Calculated properties

## lead zirconium tin oxide (Pb₂ZrSnO₆) in #38, -1% biaxial strain in the (001) plane
DFT (PBE) results
mh* (harmonic average over directions): 0.631 m_e

## potassium cadmium lutetium hydride (KCdLuH₆) in #156
r2SCAN meta-GGA results
mh* (harmonic average over directions): 0.400 m_e

## ScInO3 in R3c, at 9 GPa
DFT (PBEsol) results
mh* (harmonic average over directions): 1.852 m_e

## potassium sodium gallium phosphide (K₂NaGaP₂) in #72, +3% uniaxial strain along [010]
PBE+D4 results
remark: doubtful
mh* (harmonic average over directions): 0.514 m_e

## Y2ZnP2Br2 in R3m, on the lattice of Y2CdP2Br2
r2SCAN meta-GGA results
remark: doubtful
mh* (harmonic average over directions): 8.953 m_e

## Ca3HgO4 in P4/mmm
r²SCAN+rVV10 results
mh* (harmonic average over directions): 0.613 m_e

## Y₃Si₆N₁₁ in #100, -2.25% biaxial strain in the (110) plane
TPSS results
mh* (harmonic average over directions): 1.489 m_e

## Pb₈S₆SeTe in #166, -1% uniaxial strain along [0001]
WC results
mh* (harmonic average over directions): 0.117 m_e
strain-induced change in total energy: 0.428 meV/atom
σ_uniaxial (tensile > 0): -0.492 GPa

## beryllium mercury zinc sulfide (Be₂HgZn₃S₆) in #156
r2SCAN meta-GGA results
mh* (harmonic average over directions): 0.631 m_e

## sodium lanthanum hafnium oxide (NaLaHf₂O₆) in #123
DFT (PBEsol) results
remark: doubtful
mh* (harmonic average over directions): 1.375 m_e

## thallium rhenium sulfide (TlReS₄) in #141, at 1 GPa
DFT (PBE) results
mh* (harmonic average over directions): 0.678 m_e

## barium tin arsenide (Ba₃Sn₂As₄) in #14
DFT-LDA results
mh* (harmonic average over directions): 1.056 m_e

## lead titanium zirconium oxide (Pb₂TiZrO₆) in #123
DFT (PBEsol) results
mh* (harmonic average over directions): 0.427 m_e

## NaLiI₆O₁₆ in #81
r²SCAN+D3(BJ)-ATM results
remark: doubtful
mh* (harmonic average over directions): 3.077 m_e

## magnesium yttrium vanadium oxide (Mg₂YVO₆) in #9
r²SCAN+rVV10 results
mh* (harmonic average over directions): 5.332 m_e

## tetragonal perovskite PbTiO₃
GLLB-SC results
mh* (harmonic average over directions): 0.575 m_e

## TiSiO₄ in #65
DFT (PBEsol) results
mh* (harmonic average over directions): 1.773 m_e
arithmetic mean of the Voigt and Reuss shear moduli: 149.8 GPa
polycrystalline Young's modulus (Hill): 376.1 GPa

## SiSe₂ in #5, -1% biaxial strain in the (001) plane
DFT (PBEsol) results
mh* (harmonic average over directions): 1.086 m_e
strain-induced change in total energy: 1.298 meV/atom
mean in-plane stress σ∥ (positive = tensile): -0.579 GPa

## ordered CdI₁.₅Cl₀.₅ in #166, +1.6% biaxial strain in the (0001) plane
PBEsol+D3(BJ) results
mh* (harmonic average over directions): 0.653 m_e

## Sc3GaAl2N6 in Amm2
r2SCAN meta-GGA results
mh* (harmonic average over directions): 0.419 m_e

## tin zinc sulfide (SnZnS₂) in #187
PW91 results
mh* (harmonic average over directions): 1.315 m_e

## B₂NP in #160
DFT (PBE) results
mh* (harmonic average over directions): 0.304 m_e

## ordered Hf₀.₅Zr₀.₅Cl₄ in #3, +1.5% biaxial strain in the (001) plane
r²SCAN+D3(BJ) results
remark: doubtful
mh* (harmonic average over directions): 2.059 m_e

## Ba2TiSnO6 in P4/mmm, -1.5% biaxial strain in the (001) plane
DFT (PBEsol) results
remark: doubtful
mh* (harmonic average over directions): 1.276 m_e

## WSSe, two-dimensional (2D) nanosheet, +1.6% biaxial strain in its plane
GFN1-xTB (tight binding) results
mh* (harmonic average over directions): 1.150 m_e
strain-induced change in total energy: 6.189 meV/atom
average in-plane stress σ2D (+ tensile, − compressive): 1.967 N/m

## rock-salt KBr in #225, at 3 GPa
DFT-LDA results
mh* (harmonic average over directions): 0.927 m_e

## ferroelectric LiNbO₃ in #161, -1% uniaxial strain along [1-100]
AM05 results
mh* (harmonic average over directions): 1.777 m_e

## rock-salt LiCl, -1% biaxial strain in the (001) plane
r2SCAN meta-GGA results
remark: doubtful
mh* (harmonic average over directions): 1.138 m_e

## Al₂GeSiO₇ in #8, +1% biaxial strain in the (001) plane, other dimensions held
r2SCAN meta-GGA results
remark: doubtful
mh* (harmonic average over directions): 2.733 m_e

## VReS4, sheet, +1% biaxial strain in its plane
BLYP results
mh* (harmonic average over directions): 2.273 m_e

## Al3P2As in P3m1
DFT-LDA results
mh* (harmonic average over directions): 0.301 m_e

## nickel bromide (NiBr₂) in #166
r2SCAN meta-GGA results
mh* (harmonic average over directions): 0.969 m_e
largest local magnetic moment (spin contribution): 1.503 Bohr magnetons
lab value: ordered moment = 2 μB (for Ni)